Calculated properties

| compound | space group | system | theory | remark | result | experiment |
|---|---|---|---|---|---|---|
| HgAg2SiTeSe3 | No. 8 | (111) slab | r2SCAN+rVV10 | - | γ_surf 0.4 J/m2 | - |
| Zr2Ba3O7 | No. 139 | - | r2SCAN, quasi-harmonic to first order | - | coefficient of linear thermal expansion parallel to c at room temperature from DFT with the r2SCAN functional 10.5 ppm/K | - |
| Sr6Mg23 | Fm-3m | (110) surface | DFT (r2SCAN) | - | γ_surf 0.7 J/m2 | - |
| TiSc4N5 | No. 12 | (101) slab | DFT (r2SCAN) | - | E_vac − EF 2.5 eV | - |
| orthorhombic perovskite VCaO3 | - | - | DFT (r2SCAN) | the magnetic order is undecided | maximum on-site magnetic moment 0.81 μ_B; magnetization 0.22 T; absolute value of the spin polarization at EF 100 %; min(E_non-FM) − EFM 4 meV per magnetic atom | - |
| Zr8Mg | No. 139 | (301) slab | DFT (r2SCAN) | - | γ_surf 1.6 J/m2 | - |
| 3R-NbSe2 | - | - | r2SCAN+rVV10 | - | cell volume per atom 23 Å^3/atom | volume 21.62 Å³/atom (diffraction) |
| ZnK2Te2 | No. 72 | - | G0W0@r2SCAN (with r2SCAN's spin-orbit coupling added) | - | minimum vertical band gap from one-shot GW with spin-orbit coupling 3.52 eV; calculated ΔEg (direct minus fundamental, SOC-corrected G0W0) 0.14 eV | - |
| ordered In0.5Ga1.5O3 | No. 146 | temperature: 300 | DFT (r2SCAN) | - | LTC in the direction of easiest heat flow at room temperature from the phonon Boltzmann equation at the r2SCAN level 9.64 W/m-K; mean κ_lat at room temperature with no phonon–isotope scattering (r2SCAN phonon BTE) 9.28 W/m-K; proportion of heat-carrying phonon scattering due to four-phonon interactions in an r2SCAN BTE calculation at room temperature 4.2 %; Λ50 at room temperature (phonon BTE, r2SCAN) 60.3 nm; a-axis lattice thermal conductivity at room temperature (r2SCAN, phonon BTE) 9.04 W/m-K; lattice thermal cond. κ_latt ∥ b (T = 300 K, r2SCAN, Boltzmann eq.) 9.04 W/m-K | - |
| Hf4N3 | No. 139 | - | linear response in r2SCAN | - | electron-phonon coupling strength 0.77 | - |
| Zn3MoN4 | Pmn21 | (010) surface | r2SCAN+rVV10 | - | valence band maximum below the vacuum level 5.6 eV | - |
| AuSc3O | No. 140 | - | DFT (r2SCAN) | - | mass per unit volume 6.97 g cm⁻³; E_hull (compound itself excluded from the hull) -72 meV per atom; E_coh per atom 5.46 eV per atom; total DOS at the Fermi energy 0.25 per eV per atom | - |
| SbAsSe3 | No. 62 | - | r2SCAN+rVV10 | - | mass per unit volume 5.58 g cm⁻³; E_hull (compound itself excluded from the hull) 14 meV per atom; E_coh per atom 2.99 eV per atom | - |
| Lu4SiSe3 | No. 139 | - | DFT (r2SCAN) | - | plasma frequency anisotropy ωp,mid/ωp,max along the principal axes 1; solar absorptivity of a planar surface 55 %; visible light transmission (VLT) at 10 nm film thickness 54 %; localized surface plasmon resonance quality factor −ε1/ε2 at 633 nm 0.00; reflectance R at λ = 633 nm 24 %; reflectance contrast between polarisations at 633 nm 2 points | - |
| Pb3La7O2 | No. 65 | - | r2SCAN+rVV10 | - | cell volume per atom 27 Å^3/atom | - |
| CoLaSi3 | No. 107 | - | DFT (r2SCAN) | - | cell volume per atom 17 Å^3/atom | - |
| Rh2SrP2 | No. 139 | - | DFT (r2SCAN) | - | bulk modulus K 95 GPa | - |
| SnIn2S | No. 122 | - | r2SCAN+rVV10 | - | shear modulus 17 GPa; elastic modulus (E) 46 GPa | - |
| Al3Fe14Dy2 | No. 166 | (0001) slab | DFT (r2SCAN) | - | γ_surf 1.9 J/m2 | - |
| AsSe2 | No. 5 | - | hybrid DFT (HSE06) | - | calculated minimum direct band gap 1.89 eV | - |
| alpha-CaAlF5 | C2/c | - | DFT (r2SCAN) | - | cell volume per atom 13 Å^3/atom | volume 13.09 Å³/atom (diffraction) |
| MgCu2SiSe2S2 | No. 31 | temperature: 600, bands: hse06, carriers: electrons, doping: 19 | strained cells' stresses (r2SCAN) | - | longitudinal modulus M passed to AMSET 110 GPa | - |
| Sn2Te5 | R-3m | - | DFT (r2SCAN) | - | E_f -0.1 eV per atom | - |
| RhCaSi2 | No. 63 | - | DFT (r2SCAN) | - | E_f -0.8 eV per atom | - |
| Pd2HgTe3 | No. 164 | - | r2SCAN+rVV10, with independent particles | - | extinction coefficient k of the film at 365 nm 2.12; Re(ñ) of the film at 365 nm 1.43 | - |
| Ca6SnO8 | Fm-3m | - | a model fitted to full electron-phonon transport (PBEsol, on bands fitted to HSE06's) | - | peak directionally averaged thermoelectric power factor for electrons, predicted by a model fit to full matrix elements 3.4 μW/(cm K²) | - |
| AlB2-type NbB2 | - | - | DFT (r2SCAN) | - | cell volume per atom 9 Å^3/atom | - |
| NbHf2C3 | No. 71 | (130) slab | DFT (r2SCAN) | - | E_vac − EF 3.5 eV | - |
| CrB-type VB | Cmcm | - | DFT (r2SCAN) | - | bulk modulus K 288 GPa | - |
| Ti5O | No. 15 | - | anisotropic Eliashberg theory in r2SCAN | - | superconducting transition temperature from anisotropic Eliashberg theory with the r2SCAN functional 1.2 K | - |
| La7Nb3W4O30 | R3 | - | hybrid DFT (HSE06) | - | net magnetization 0.0 Bohr magnetons per atom | - |
| ScY3O6 | No. 148 | - | DFT (r2SCAN) | - | LTC in the direction of easiest heat flow at room temperature from the phonon Boltzmann equation at the r2SCAN level 12.61 W/m-K | - |